Task: estimate the r2SCAN+rVV10 result for cubic Li<sub>3</sub>Sb.
Answer: V/N 17 Å3/atom
Experimentally, it has a volume of 17.64 Å³/atom (diffraction).

Q: What does r2SCAN+U give for monoclinic Li3 Mo4 O8 (C2)?
A: The ΔH<sub>f</sub> is -2.0 eV atom⁻¹.

Q: What does hybrid DFT (HSE06) give for tetragonal As2 Cu1 Ga3 Te2 (P-4m2)?
A: The calculated direct band gap is 0.93 eV.

Task: estimate the DFT (r2SCAN) result for orthorhombic F7 K1 Sc2 (Cmmm).
Answer: crystal density 3.12 g/cm3, decomposition energy ΔE<sub>d</sub> (compound minus competing phases) -25 meV atom⁻¹ and cohesive energy of the solid 5.57 eV atom⁻¹

Task: estimate the r2SCAN+U result for monoclinic Br1 Fe1 I3 Rb2 (P2<sub>1</sub>).
Answer: crystal density 3.38 g/cm3 and decomposition energy ΔE<sub>d</sub> (compound minus competing phases) 26 meV atom⁻¹

Task: estimate the PBEsol+DMFT at 600 K, paramagnetic result for orthorhombic Mn1 O3 Te1 (Pnma) (double counting: following, kelvin: 600).
Answer: calculated energy gap of the paramagnetic state from dynamical mean-field theory 4.0 eV, largest long-lived local moment of the paramagnet along a single axis from dynamical mean-field theory 4.9 μB and largest DMFT instantaneous on-site magnetic moment (z component) 4.87 μB

Task: estimate the DFT (r2SCAN) result for tetragonal Co4 Sc1 Sn1 Ti2 (I4/mmm).
Answer: crystal density 7.22 g/cm3, cohesive energy of the solid 4.86 eV atom⁻¹ and density of states at the Fermi energy 0.335 per eV per atom

Task: estimate the DFT (r2SCAN) result for tetragonal Ag2 K1 P1 S4 (I-42m).
Answer: magnetic moment per atom 0.0 μB per atom

Task: estimate the DFT (r2SCAN) result for cubic Co6 H2 Ni1 Rh1 (Fm-3m).
Answer: magnetic moment per atom 1.2 μB per atom

Task: estimate the hybrid DFT (HSE06) result for NaCaBi (Pnma).
Answer: calculated direct band gap 0.88 eV and calculated band gap with SOC 0.37 eV

Q: What does DFT-PBE give for Ca2CuSi3 (Pmma)?
A: The ΔH<sub>f</sub> is -0.5 eV atom⁻¹.

Q: What does hybrid DFT (HSE06) give for hexagonal F3 Y1 (P6<sub>3</sub>/mmc)?
A: The calculated direct band gap is 7.15 eV.